vdW-DF-C09 run on tetragonal aluminum vanadate (I41/amd, no. 141) finished: calculated min. direct gap = 3.141 eV
BEEF-vdW run on Hf4Co3Au (Pm) finished: DOS near E_F (about ±0.2 eV) = 0.717 states/eV per atom
PET-OMat-S (machine-learned potential) run on orthorhombic Sc2Pt2Ge3 (Cmcm, no. 63) finished: enthalpy of formation = -0.8 eV atom⁻¹
DFT-LDA run on orthorhombic Fe6In2SnPb3 (Imm2, no. 44), at a pressure of 9 GPa (remark: not the ground state) finished: DOS near E_F (about ±0.4 eV) = 0.779 states/eV per atom, spin polarisation near the Fermi level = -42.03 %, maximum site-projected spin moment = 1.893 Bohr magnetons
HSE06+D3 run on monoclinic C4H8N2S2 (C2/c, no. 15) finished: V/N = 10 Å3/atom [measured: volume = 9.57 Å³/atom (273 K, diffraction)]
r²SCAN run on monoclinic Mg3Sc2Co2 (C2/m, no. 12), -2.4% uniaxial deformation along [001] finished: unit-cell edge length a = 9.670 Å, length of lattice vector b = 4.069 Å, c = 6.546 Å, calculated density = 3.655 g/cm³, mean nearest-neighbor separation = 2.510 Å, shortest bond length from Mg to its first coordination sphere = 2.625 Å
AM05 run on orthorhombic La4Cu4As3P (Imm2, no. 44), at a pressure of 3 GPa finished: DOS near E_F (about ±0.4 eV) = 0.614 states/eV per atom
HSE06+D3(BJ) run on rhombohedral zirconium diselenide (R-3m, no. 166) finished: calculated VBM–CBM gap = 1.0 eV [measured: ZrSe2 (P-3m1): band gap = 1.18 eV]